Simulation summary

crystal  symmetry  system  functional  remark  result  experiment
Ru3NbTa2  P4/mmm  neutral antisite tantalum on the niobium sublattice, vs. pure elements, 24 atoms/cell  DFT (PBEsol)  -  formation energy -0.1 eV  -
ZrHfS4  P-3m1  neutral sulfur self-interstitial, 36-site supercell  PBE+D3(BJ)  -  largest shift of a host atom 1.042 Å  -
Cu5Zn2  C2/m  (001) surface, 5.8 Å film  DFT (PBEsol)  -  work function 4.5 eV  -
LiCNS  P63mc  -  DFT (PBEsol)  -  lattice constant a 4.164 Å; lattice constant c 10.80 Å  -
Zn5MgO6  Cm  neutral antisite magnesium on the zinc sublattice (site 5 of 5), vs. pure elements, 24 atoms/cell  BLYP  doubtful: it includes the strain energy of another functional's geometry  formation energy -2.6 eV  -
Al2PSb(11-20)  R3m  8.2-Å-thick slab  rSCAN  -  calculated band gap 1.1 eV  -
Zn3Cd2MgS3Se3  P31m  -  PET-OMAD-S (machine-learned potential)  -  volume 23 Å³ per atom  -
TiGeSi(001)  C2/c  10.9-Å-thick slab  DFT (r2SCAN)  -  work function 4.0 eV  -
PtKCsCl3Br3(11-20)  R3m  15.0-Å-thick slab  r²SCAN+D3(BJ)-ATM  doubtful: it includes the strain energy of another functional's geometry  surface energy 0.2 J/m²  -
rock-salt burnt lime(110)  Fm-3m  6.8-Å-thick slab  PBE0@PBE  -  electron affinity 1.0 eV  CaO (Fm-3m): electron affinity = 1 eV
GaScN2(11-20)  P3m1  10.2-Å-thick slab  DFT (PBEsol)  -  ionization potential 4.2 eV  -
L10 PtPd  -  -  DFT (PBEsol)  doubtful  density of states within about 0.4 eV of the Fermi level 1.524 states/eV per atom  -
α-germanium(II) telluride(11-20)  R3m  4.2-Å-thick slab  revPBE+SOC  -  ionization potential 4.2 eV  -
AgLi3(0001)  P6_3/mmc  9.3-Å-thick slab  DFT (PBEsol)  -  surface energy 0.7 J/m²  -
PtLi  -  (11-20) surface slab, with a thickness of about 8 Å  DFT-LDA  -  work function 3.7 eV  -
α-stannous selenide  -  ultrathin sheet, 2 ML  HSE06@PBE  -  ionization potential 4.6 eV  SnSe (orthorhombic (GeS-type, Pnma)): ionisation energy = 4.92 eV ((100) face, XPS secondary cut-off)